DFT results

Ga₁₆Cd₁₅PbO₁₆N₁₆ [P1, #1] was studied in HSE06 hybrid DFT, where its ΔHf equals -0.78 eV per atom. Within r2SCAN meta-GGA, Rh₅Si₃ [Pbam, #55] is found to have a ΔHf of -0.78 eV per atom. WTaY₃La₂O₁₂ [C2, #5] was studied in r2SCAN meta-GGA, where its ΔHf equals -3.47 eV per atom. Within r2SCAN meta-GGA, GaPdLa [Pnma, #62] is found to have a ΔHf of -0.89 eV per atom. Within r2SCAN meta-GGA, Li₃TeF [Pm3̄m, #221] is found to have a ΔHf of -1.91 eV per atom. Within r2SCAN meta-GGA, In₂Zr₃N₂ [P6₃/mmc, #194] is found to have a ΔHf of -1.15 eV per atom. Within r²SCAN+U, gamma-Fe₂SiO₄ [Fd3̄m, #227] is found to have a ΔHf of -2.19 eV per atom. In experiments on it, the formation enthalpy is -1472 kJ/mol, or -2.179 eV/atom (298.15 K). Within r²SCAN+rVV10, HgF2·H2O [P-1] is found to have a ΔHf of -1.35 eV per atom. Ti₃PbO₇ [R3̄, #148] was studied in r2SCAN meta-GGA, where its ΔHf equals -2.92 eV per atom. Within r²SCAN+rVV10, warwickite-type MgInO₄B is found to have a ΔHf of -2.54 eV per atom. Within r²SCAN+rVV10, Mg₃CTe [Pm3̄m, #221] is found to have a ΔHf of -0.35 eV per atom. Within r²SCAN+rVV10, Zn₆HgO₇ [R3, #146] is found to have a ΔHf of -1.45 eV per atom.